DFT results

TiMo2NiGe8 in Pm | LAK (remark: doubtful: it includes the strain energy of another functional's geometry) | formation enthalpy 0.0 eV per atom
Al3N2As in Imm2, neutral As-on-N antisite, 30-atom cell | PBE | density of states within about 0.4 eV of the Fermi energy 0.132 states/eV per atom
EuGe2-type calcium disilicide in P-3m1, trigonal, (11-20) slab, film thickness 7.8 Å | LDA | density of states within about 0.2 eV of the Fermi energy 0.344 states/eV per atom
WMoGeSi3 in P4mm | PBEsol | density of states within about 0.2 eV of the Fermi energy 0.120 states/eV per atom
Hf4CNS2 in P-3m1, trigonal, neutral N vacancy, relative to the pure elements, supercell of 32 atoms | PBE | formation energy E_f 3.0 eV
ordered Hf0.5Ti0.5Si2 in F222, orthorhombic, (110) slab, film thickness 8.5 Å | PBE | surface formation energy 2.1 J/m2
Pt3S2Se4 in P-3m1, trigonal, neutral antisite S on the Se sublattice (site 2 of 2), 36 atoms per supercell | optB88-vdW | density of states within about 0.4 eV of the Fermi energy 0.205 states/eV per atom
BiLiCl4 in C2/m, monoclinic, freestanding sheet, thickness of 2 layers | PBE+D3(BJ) | mean nearest-neighbour distance 2.627 Å | geometric thickness (center to center of the outermost atoms) 9.079 Å | average layer spacing d_avg 5.940 Å
ordered Sb2Se1.5Te1.5 in C2/m, monoclinic | PBEsol | lattice parameter a 19.57 Å | cell parameter along the b axis 4.143 Å | cell length c 7.183 Å | mass density 6.352 g/cm³ | mean nearest-neighbour distance 2.883 Å | β (conventional cell) 96.54 degrees
Al2Zr4CN in P-3m1, trigonal, H replacing C, 1 in every 4 substituted | LAK | density of states within about 0.4 eV of the Fermi energy 0.409 states/eV per atom
Zn6VHf in P4/mmm, tetragonal | PBE | calculated Eg 0.0 eV
Be4CuAl in Cm, neutral Cu-on-Be antisite (12-fold site), under -4.5% of biaxial strain in the (110) plane, 36-atom cell | PBE | density of states within about 0.4 eV of the Fermi energy 0.164 states/eV per atom
ordered MoS1.25Se0.75 in P3m1, trigonal, W replacing Mo (site 1 of 4), 1 in every 12 substituted | LDA (remark: doubtful: it includes the strain energy of another functional's geometry) | ΔE_sub 0.3 eV
Zr6CN5 in Cmmm, O substituting for N (site 3 of 3), 10% O | r²SCAN | lattice parameter a 4.601 Å | cell parameter along the b axis 13.87 Å | cell length c 4.605 Å | average distance from the impurity site to the 6 nearest atoms 2.369 Å | change in cell volume per atom 0.083 %
copper zinc tin sulphide in I-4, tetragonal, biaxially strained by -1.6% in the (001) plane | PBEsol | lattice parameter a 5.296 Å | cell length c 10.98 Å [lab value: unstrained Cu2ZnSnS4 (tetragonal, I-4): a = 5.434 Å]
BiYSSe2 in R3m, rhombohedral, freestanding sheet, thickness of 2 layers | PBE+D3(BJ) (remark: doubtful) | electron affinity (EA) 4.2 eV
NaGa3 in Fm-3m | r2SCAN+D4 | formation enthalpy 0.0 eV per atom
ordered W0.25Mo0.75Se1.5Te0.5 in P3m1, trigonal, neutral antisite W on the Se sublattice (site 2 of 6), 36 atoms per supercell | LDA (remark: doubtful: the moment doesn't fit the electron count, so bands are partly filled on this k-mesh) | calculated energy separation between the highest filled and lowest empty states 0.000 eV
PdPtSi in I-4m2, tetragonal, (100) slab, film thickness 12.1 Å | r²SCAN | mean nearest-neighbour distance 2.422 Å | slab thickness between the outermost nuclei 10.09 Å | smallest interatomic separation 2.394 Å
Mn2CrO6, Sb replacing Cr in a sheet, 1 in every 4 substituted | PBEsol (remark: doubtful: it includes the strain energy of another functional's geometry) | ΔE_sub 2.2 eV
Sn2La in Cmmm, orthorhombic | PBEsol | atomic volume 28 Å³ per atom
orthorhombic calcium dichloride in Pnnm, orthorhombic | r²SCAN | lattice parameter a 6.239 Å | cell parameter along the b axis 6.495 Å | cell length c 4.158 Å [lab value: a = 6.261, b = 6.429, c = 4.167 Å (298 K, X-ray powder diffraction, on the paper's own axes)]
cadmium monoxide in Cmc21, orthorhombic, In replacing Cd, 25% In doping, +1% biaxial strain in the (11-20) plane | PBEsol (remark: doubtful) | lattice parameter a 3.607 Å
BiSbTe3, freestanding sheet | PBE+D3(BJ) | ionization energy 5.2 eV
VTiHfN3 in P3m1, trigonal, neutral Hf vacancy, relative to the pure elements, supercell of 24 atoms | LDA (remark: doubtful: it includes the strain energy of another functional's geometry) | formation energy E_f 3.1 eV
Hf4CN3 in Cmmm, orthorhombic, neutral N vacancy (site 1 of 2), 32 atoms per supercell | r²SCAN | density of states within about 0.4 eV of the Fermi energy 0.249 states/eV per atom
ordered TiSi0.5Ge0.5 in C2/m, monoclinic, (010) slab, film thickness 5.4 Å | PET-OMat-S (machine-learned potential) | surface formation energy 1.6 J/m2
ZnCd2S2Se in I-4m2, tetragonal, neutral Se vacancy, relative to the pure elements, supercell of 30 atoms | r²SCAN | formation energy E_f 2.7 eV
ordered SnS1.25Se0.75 in Cm, monoclinic, freestanding sheet, 1 monolayer | PBE+D3(BJ) | formation enthalpy -0.4 eV per atom
TaHfC2 in P4/mmm, tetragonal, neutral C vacancy (next to 4 Hf and 2 Ta), relative to the pure elements, supercell of 32 atoms | SCAN (remark: doubtful: it includes the strain energy of another functional's geometry) | formation energy E_f 1.5 eV
ordered Ge1.5Sn0.5SiN4 in P1, triclinic | PBE | average distance between Sn and its 4 nearest neighbours 2.002 Å
AgNbO3 in R-3 | PBE | lattice parameter a 5.390 Å | cell length c 16.60 Å | mass density 5.936 g/cm³ | mean nearest-neighbour distance 2.014 Å | average distance between Ag and its 6 nearest neighbours 2.531 Å [lab value: AgNbO3 (perovskite type): density 6.782 g/cm³ (X-ray cell volume)]